With GGA-PBEsol, we obtain for Sb substituting for Te (site 4 of 5) in CdHg4Te5 (Cm) (1 in 15) a lattice constant a of 7.983 Å, a lattice constant b of 4.609 Å, a length of lattice vector c of 18.92 Å, a ⟨d⟩ from the doped site to its 4 NNs of 2.722 Å and a relative change in volume per atom of -0.438 %.
With GGA-PBE, we obtain for a Mg substitutional on Ga (next to 1 As and 3 Sb) in Ga3AsSb2 (P3m1, trigonal) (1-in-12 replacement) a lattice constant a of 4.280 Å, a length of lattice vector c of 10.65 Å, a ⟨d⟩ from the doped site to its 4 NNs of 2.707 Å and a relative change in volume per atom of 0.813 %.
Calculations on a Ta substitutional on Ga in hexagonal GaN (biaxial ε∥ = +0.75% on (0001), doping level 1/18) with GGA-PBE yield a lattice constant a of 3.243 Å, a length of lattice vector c of 5.280 Å, a ⟨d⟩ from the doped site to its 4 NNs of 2.028 Å and a relative change in volume per atom of 1.041 %.
Calculations on a P substitutional on O (next to 2 Zr) in Pb2ZrTiO6 (Pmm2, orthorhombic) (P doping level: 8.33%) with GGA-PBE yield a lattice constant a of 4.875 Å, a lattice constant b of 7.941 Å, a length of lattice vector c of 4.028 Å, a ⟨d⟩ from the doped site to its 2 NNs of 2.758 Å and a relative change in volume per atom of 8.705 %.
Calculations on Mo substituting for W in WGe2 (I4/mmm) (1 in 9) with GGA-PBEsol yield a lattice constant a of 3.304 Å, a length of lattice vector c of 8.202 Å, a ⟨d⟩ from the doped site to its 10 NNs of 2.704 Å and a relative change in volume per atom of -0.073 %.
With GGA-PBEsol, we obtain for In2PAs (R-3m) a lattice constant a of 3.910 Å, a length of lattice vector c of 19.41 Å, a theoretical density of 6.504 g/cc, an average nearest-neighbour interatomic distance of 2.755 Å and a minimum interatomic distance of 2.733 Å.
Experimentally, LaNi2P2 (I4/mmm) has a = 4.007, c = 9.632 Å (diffraction). Calculations on LaNi2P2 (I4/mmm, tetragonal) with r²SCAN yield a lattice constant a of 3.991 Å, a length of lattice vector c of 9.698 Å, a theoretical density of 6.843 g/cc, an average nearest-neighbour interatomic distance of 2.452 Å and a minimum interatomic distance of 2.288 Å.
With GGA-PBEsol, we obtain for Ca2AgGe (Amm2, orthorhombic) a lattice constant a of 4.569 Å, a lattice constant b of 3.876 Å, a length of lattice vector c of 11.20 Å, a theoretical density of 4.364 g/cc, an average nearest-neighbour interatomic distance of 2.922 Å and a minimum interatomic distance of 2.764 Å.
With GGA-PBEsol, we obtain for an In substitutional on Au in B20 AuBe (In doping level: 12.5%) a lattice constant a of 4.702 Å, a ⟨d⟩ from the doped site to its 7 NNs of 2.728 Å and a relative change in volume per atom of 2.865 %.
Measurements on CoSi2 (Fm-3m) find a = 5.376 Å (fluorite type) and a density of 4.95 g/cm³ (cubic). With GGA-PBEsol, we obtain for fluorite-type CoSi2 (Fm-3m) a lattice constant a of 5.312 Å, a theoretical density of 5.100 g/cc, an average nearest-neighbour interatomic distance of 2.300 Å and a minimum interatomic distance of 2.300 Å.
When ZrSiO4 (I41/amd) is measured, a = 6.604, c = 5.979 Å (zircon, powder, synthetic, undoped, X-ray diffraction). With LDA, we obtain for ZrSiO4 (I41/amd) a lattice constant a of 6.571 Å and a length of lattice vector c of 5.956 Å.
With r²SCAN, we obtain for BaSrZrTiO6 (F-43m, cubic) a lattice constant a of 8.122 Å.
Calculations on a Lu substitutional on Ca in CaSrF4 (R-3m, rhombohedral) (1-in-4 replacement) with GGA-PBEsol yield a lattice constant a of 3.984 Å, a length of lattice vector c of 19.52 Å, a ⟨d⟩ from the doped site to its 8 NNs of 2.278 Å and a relative change in volume per atom of 1.758 %.
Experiment gives TaAl3 (I4/mmm) a = 3.84 Å (tI8) and a density of 7.02 g/cm³ (298 K). Calculations on D022 TaAl3 with GGA-PBEsol yield a lattice constant a of 3.829 Å, a length of lattice vector c of 8.502 Å, a theoretical density of 6.978 g/cc, an average nearest-neighbour interatomic distance of 2.707 Å and a minimum interatomic distance of 2.707 Å.
Calculations on an Ag substitutional on Li in NaLiHg (P-6m2, hexagonal) (1-in-12 replacement) with GGA-PBE yield a lattice constant a of 4.982 Å, a length of lattice vector c of 3.334 Å, a ⟨d⟩ from the doped site to its 3 NNs of 2.937 Å and a relative change in volume per atom of -0.231 %.
With GGA-PBEsol, we obtain for an In substitutional on Zn (site 2 of 3) in MgZn3O4 (P3m1, trigonal) (In doping level: 8.33%) a lattice constant a of 3.278 Å, a length of lattice vector c of 10.46 Å, a ⟨d⟩ from the doped site to its 4 NNs of 2.098 Å and a relative change in volume per atom of 2.592 %.
Experimentally, CsAlH4 (Pnma) has a = 9.885, b = 6.159, c = 7.918 Å (neutron powder diffraction, on the paper's own axes). Calculations on orthorhombic CsAlH4 with GGA-PBE yield a lattice constant a of 10.02 Å, a lattice constant b of 6.129 Å and a length of lattice vector c of 8.004 Å.
Calculations on As substituting for Se (site 2 of 5) in Zn6SSe5 (P1) (1 in 10) with GGA-PBEsol yield a lattice constant a of 3.888 Å, a lattice constant b of 6.510 Å, a length of lattice vector c of 10.47 Å, a ⟨d⟩ from the doped site to its 4 NNs of 2.390 Å and a relative change in volume per atom of -0.373 %.
When Ni2MnSn (Fm-3m) is measured, a = 6.05 Å (L2_1 Heusler). Calculations on Heusler Ni2MnSn (Fm-3m, cubic) with GGA-PBEsol yield a lattice constant a of 5.962 Å, a theoretical density of 9.123 g/cc, an average nearest-neighbour interatomic distance of 2.582 Å and a minimum interatomic distance of 2.582 Å.
Calculations on Sb substituting for Ge in GeFe2O4 (I41/amd) (1 in 4) with GGA-PBEsol yield a lattice constant a of 5.965 Å, a length of lattice vector c of 8.463 Å, a ⟨d⟩ from the doped site to its 4 NNs of 2.059 Å and a relative change in volume per atom of 3.753 %.
With GGA-PBE, we obtain for LiAgSnSb2 (P-4m2, tetragonal) a lattice constant a of 4.742 Å, a length of lattice vector c of 6.339 Å, a theoretical density of 5.558 g/cc, an average nearest-neighbour interatomic distance of 2.836 Å and an average distance between Sb and its 6 nearest neighbours of 2.886 Å.
Calculations on Li substituting for Zn in MgZnO2 (R-3m) (1 in 8) with r²SCAN yield a lattice constant a of 2.983 Å, a length of lattice vector c of 29.26 Å, a ⟨d⟩ from the doped site to its 6 NNs of 2.144 Å and a relative change in volume per atom of -1.204 %.
Calculations on Ga substituting for Ge (next to 2 Ge and 2 Si) in CGe4Si7 (Cm) (8.33% Ga) with r²SCAN yield a lattice constant a of 14.11 Å, a lattice constant b of 3.720 Å, a length of lattice vector c of 9.066 Å, a ⟨d⟩ from the doped site to its 4 NNs of 2.360 Å and a relative change in volume per atom of -0.120 %.
With GGA-PBE, we obtain for In2AlP2As (P3m1) a lattice constant a of 4.162 Å, a length of lattice vector c of 10.18 Å, a theoretical density of 4.278 g/cc, an average nearest-neighbour interatomic distance of 2.494 Å and a minimum interatomic distance of 2.374 Å.
Calculations on TaMoN2 (Pmm2, orthorhombic) with GGA-PBE yield a lattice constant a of 2.872 Å, a lattice constant b of 2.914 Å and a length of lattice vector c of 5.043 Å.
Calculations on Bi3SbS3Te3 (Cm, monoclinic) with PBE+D3(BJ) yield a lattice constant a of 19.66 Å, a lattice constant b of 4.172 Å, a length of lattice vector c of 7.203 Å, a theoretical density of 6.955 g/cc, an average nearest-neighbour interatomic distance of 2.826 Å and a conventional unit cell angle β of 97.22 °.
Calculations on a Sn substitutional on Al (next to 3 As and 1 P) in Al3PAs2 (P3m1, trigonal) (Sn doping level: 8.33%) with GGA-PBEsol yield a lattice constant a of 3.993 Å, a length of lattice vector c of 9.750 Å, a ⟨d⟩ from the doped site to its 4 NNs of 2.602 Å and a relative change in volume per atom of 1.641 %.
With GGA-PBEsol, we obtain for a Ge substitutional on Si in Ni2SiO4 spinel (1-in-4 replacement) a lattice constant a of 8.067 Å, a ⟨d⟩ from the doped site to its 4 NNs of 1.791 Å and a relative change in volume per atom of 1.712 %.
Calculations on a Hf substitutional on Zr (site 2 of 2) in ZrTiN2 (C2/m, monoclinic) (Hf doping level: 11.1%) with GGA-PBEsol yield a lattice constant a of 5.368 Å, a lattice constant b of 9.339 Å, a length of lattice vector c of 5.375 Å, a ⟨d⟩ from the doped site to its 6 NNs of 2.192 Å and a relative change in volume per atom of -0.237 %.
Calculations on a Mo substitutional on Al in B2 AlRh (Mo doping level: 6.25%) with GGA-PBE yield a lattice constant a of 3.016 Å, a ⟨d⟩ from the doped site to its 8 NNs of 2.628 Å and a relative change in volume per atom of 1.364 %.
Calculations on a C substitutional on N (next to 2 In, 2 Sc and 2 Y) in YSc2InN4 (Pmmm, orthorhombic) (1-in-16 replacement) with GGA-PBEsol yield a lattice constant a of 3.279 Å, a lattice constant b of 4.692 Å, a length of lattice vector c of 6.453 Å, a ⟨d⟩ from the doped site to its 6 NNs of 2.322 Å and a relative change in volume per atom of 0.595 %.
Calculations on Cd substituting for Ga in A15 V3Ga (Pm-3n) (1 in 8) with GGA-PBE yield a lattice constant a of 4.808 Å, a ⟨d⟩ from the doped site to its 12 NNs of 2.780 Å and a relative change in volume per atom of 1.336 %.